BaZn2(PO4)2 in P321, no spin by r²SCAN -> cell volume per atom 15.2 Å^3/atom; vs experiment: BaZn2(PO4)2 (P21/c): volume = 14.78 Å³/atom (diffraction)
Na2BaZnAs2 in Pmc21 by r²SCAN -> cell volume per atom 26.2 Å^3/atom
LiLuO2 in Pmmn by PBE0 -> computed minimum direct band gap 6.64 eV, density ρ 7.48 g cm⁻³, signed distance to the hull of all other phases (positive above) 44 meV atom⁻¹
KBCl4 in I-42m by GGA-PBE -> heat of formation -1.38 eV per atom
ErFe2Si2 in I4/mmm, no spin by GGA-PBE -> G-modulus 82 GPa, elastic modulus 208 GPa
Cs4AuSb in I41/amd by GGA-PBE -> heat of formation -0.36 eV per atom
Li2Te (lithium telluride) in P63/mmc by HSE -> computed band gap Eg 2.79 eV
LiTlSe2 in P-4m2 by r²SCAN -> density ρ 5.64 g cm⁻³, signed distance to the hull of all other phases (positive above) -14 meV atom⁻¹, cohesion energy 2.92 eV per atom
KMgCl3 in Pnma by r2SCAN+rVV10 -> heat of formation -2.28 eV per atom
Ag2CuPtO4 in P2/m by r²SCAN -> heat of formation -0.50 eV per atom
Li4Y3Mg2Si5 in Immm by GGA-PBE -> heat of formation -0.42 eV per atom
MoB3 in R-3m by r²SCAN -> cell volume per atom 9.1 Å^3/atom